Computed values

When Pt₃S₂Se₄ in P3m1, no. 156 is calculated with rev-vdW-DF2, the computed band gap is 0.0 eV.
We ran PBEsol on PbSiGe6 in Amm2 (+1.6% uniaxial strain along [010], other dimensions held) and found that its computed band gap is 0.0 eV.
When InGaN2 in P3m1 is calculated with PBEsol, the computed band gap is 0.2 eV. Measurements on In0.5Ga0.5N (alloy, wurtzite, P63mc) find a band gap of 1.75 eV (film, 295 K, optical absorption).
When GaAl₂N₂As in P3m1, no. 156 is calculated with HSE03, the computed band gap is 0.0 eV.
When ScGaAl₂N₄ in Pm, no. 6 (+5.4% shear strain between [001] and [010]) is calculated with HSE06, the computed band gap is 4.3 eV.
When WMoS₄ in P-3m1, no. 164 is calculated with SCAN, the computed band gap is 0.9 eV. Experiment gives WMoS4 (alloy, P63/mmc) a band gap of 1.4 eV (photoluminescence at ambient conditions).
When lithium hydride in Fm-3m, no. 225 (+3.6% shear strain between [110] and [001]) is calculated with HSE06@PBE, the computed band gap is 4.0 eV.
We ran r²SCAN on a sheet of cobalt dichloride (+1.5% uniaxial strain along a shortest lattice vector) and found that its computed band gap is 1.6 eV.
When Hf3S2Se3Te in P3m1 (+2.4% biaxial strain in the (0001) plane, other dimensions held) is calculated with PBE+SOC, the computed band gap is 0.0 eV.
We ran LDA on La₂CuAl in P4/mmm, no. 123 (-0.5% uniaxial strain along [001]) and found that its computed band gap is 0.0 eV.
We ran LDA on a sheet of CdMgCl₄ and found that its computed band gap is 4.0 eV.
We ran vdW-DF-C09 on cubic lead hafnium oxide and found that its computed band gap is 2.4 eV. Experiment gives PbHfO3 (perovskite, Pbam) a band gap of 3.4 eV (optical measurement).